Formula, Symmetry, expt., Functional, Result
B6O, R-3m, "a = 5.386, c = 12.319 Å (diffraction), density = 2.64 g/cm³ (B4C type, powder)", PBEsol, unit-cell parameter a 5.370 Å; cell parameter along the c axis 12.26 Å; density 2.631 g/cm³; ⟨dNN⟩ 1.575 Å; minimum distance from O to its nearest neighbors 1.487 Å; largest O–ligand distance in the first coordination shell 1.487 Å
LiPt7, Fm-3m, -, PBEsol, density of states N(E) averaged over approximately EF ± 0.2 eV 1.061 states/eV per atom
NiAs-type ScTe, P63/mmc, -, PW91, C13 58.83 GPa; C33 101.5 GPa; C44 59.41 GPa; Poisson's ratio (Hill) 0.278; longitudinal wave velocity of the polycrystalline aggregate 4.393 km s⁻¹; polycrystalline shear wave velocity 2.436 km s⁻¹
Cu, -, "shear modulus = 44 GPa (fcc), Young's modulus = 123 GPa (approximate), C11 = 170 GPa (fcc, single crystal, listed beside 0 K calculations), C12 = 119.9 GPa (fcc, single crystal, 298 K, adiabatic)", PBEsol, density of states N(E) averaged over approximately EF ± 0.2 eV 0.296 states/eV per atom; average band velocity magnitude at EF 10.97 10⁵ m/s; Hill shear modulus 59.17 GPa; E_VRH 158.7 GPa; C11 206.3 GPa; C12 145.9 GPa